First-principles data

W2GeSiO8 (P3m1, no. 156), in the Hf2GeSiO8 lattice; DFT (PBE); calculated band gap: 0.0 eV
MoW3Se8 (Pmm2, no. 25); GFN1-xTB (tight binding); mean electron mass: 0.68 m_e
8H-zinc sulfide, (0001) plane strained biaxially by +1%; DFT (PBEsol); mean electron mass: 0.17 m_e; vs expt.: unstrained ZnS (phase not stated): electron mass 0.28 m_e (300 K)
α-quartz silica; BKS (force field); volume: 13 Å³/atom; vs expt.: volume 12.58 Å³/atom (diffraction)